First-principles data

compound & symmetry & system & functional & remark & theoretical band gap [eV] & experiment \\
\hline
RuCoSi4 & P4/mmm & at 4 GPa & PBE & - & 0.00 & - \\
SiGe & Pmma & +3.6% shear strain between [010] and [100] & PBE & doubtful: the gap is so narrow that the bands may be crossed or inverted & 0.14 & Si0.5Ge0.5 (alloy, amorphous): optical gap 1.45 eV (film, hydrogenated a-Si,Ge:H, about 50 at.% Ge, glow discharge, Tauc plot) \\
YTaO$_4$ & I-4m2 & - & LDA & - & 2.53 & YTaO4 (phase not stated): optical gap 5.1 eV (absorbance spectrum) \\
monoclinic WO$_3$ & P2$_1$/c & - & PBEsol & - & 1.43 & band gap 2.8 eV (monoclinic) \\
SnSe & - & sheet, +1.5% biaxial strain in its plane & HSE06 & - & 1.29 & - \\
Li2MgZrO4 & I-4m2 & +0.8% uniaxial strain along [001] & PBE0 & - & 5.47 & - \\
hexagonal Ag$_2$O & - & +2% uniaxial strain parallel to [11-20] & PBEsol & - & 0.00 & Ag2O (Pn-3m): band gap 1.46 eV (p-type) \\
SnSiO$_4$ & F-43m & - & GW (G0W0@PBE) & - & 6.15 & - \\
Sr$_2$AlNbO$_6$ & P4/mmm & lattice parameters set to Sr$_2$FeNbO$_6$ values & HSE06 & - & 1.75 & - \\
Sc$_2$Ga$_3$BN$_6$ & Cm & lattice parameters set to Sc$_2$Al$_3$BN$_6$ values & WC & - & 2.10 & - \\
Si$_3$CGe$_2$ & Cm & +1% (010) biaxial strain & PBEsol & - & 0.00 & - \\
ScLuO$_3$ & P3m1 & - & PBE & - & 3.68 & - \\
Cs$_3$CuF$_5$ & P4/mbm & +1.5% uniaxial strain parallel to [110] & PBE & - & 1.37 & - \\
Al$_8$P$_5$As$_3$ & Pm & lattice parameters set to Ga$_8$P$_5$As$_3$ values & LDA & - & 1.63 & - \\
B$_4$N$_3$Sb & P3m1 & - & MS2 & - & 0.00 & - \\
MgZn$_3$O$_4$ & P3m1 & -1% (0001) biaxial strain & r²SCAN & - & 1.59 & Mg0.25Zn0.75O (alloy, wurtzite, P63mc): band gap 3.8 eV (film, 300 K, optical absorption) \\
chalcopyrite-type ZnGeP$_2$ & - & ε = +1.5% along [001], all other strain components zero & optB88-vdW & - & 0.93 & unstrained ZnGeP2 (I-42d): band gap 2.0 eV (single crystal, absorption edge and electroreflectance) \\
HfSeTe & - & 2D slab, +3% in-plane biaxial strain & HSE06 & - & 0.67 & - \\
SnIBr & P4/nmm & - & PBE0 & - & 2.65 & - \\
tetragonal PbTiO3 & P4mm & +3.6% uniaxial strain along [001] & HSE06 & - & 3.32 & - \\
Mn2Ni2N & Cmmm & - & optB88-vdW & - & 0.00 & - \\
herzenbergite (SnS) & - & - & HSE03 & doubtful: the k-points may have missed a band edge, or a crossing of bands & 1.24 & band gap 1.09 eV (orthorhombic, 300 K) \\
Rb$_4$SnO$_4$ & P-1 & +3% uniaxial strain parallel to [100] & PBEsol0 & - & 4.32 & - \\
CaSO$_4$ & F-43m & at 2 GPa & PBEsol0 & - & 7.61 & - \\
SnGeSi2O8 & Pm & - & GW (G0W0@PBE) & - & 4.53 & - \\
Sn2WO5 & C2/m & - & HSE06@PBE & - & 3.00 & - \\
GaAl$_3$As$_4$ & Pm & - & r²SCAN & - & 1.55 & Ga0.25Al0.75As (alloy, F-43m): band gap 2.0 eV (300 K, indirect, Schottky barrier photoresponse) \\
KNbO$_3$ & Pm-3m & +2% (001) biaxial strain & r²SCAN & - & 1.82 & - \\
Pb2GeSiO8 & P3m1 & on the lattice of Sn2GeSiO8 & PBE & - & 0.49 & - \\
ZnTe & P6$_3$mc & +1.5% uniaxial strain parallel to [11-20] & GLLB-SC & - & 2.06 & unstrained ZnTe (phase not stated): band gap 2.26 eV (300 K, direct; zincblende and wurtzite not distinguished) \\
Y$_2$Ge$_2$O$_5$ & P-3m1 & - & HSE06 & - & 1.33 & - \\
CuInW$_2$O$_8$ & C2/c & [001], [010] shear strain component = +6.75% & PBEsol & - & 0.67 & - \\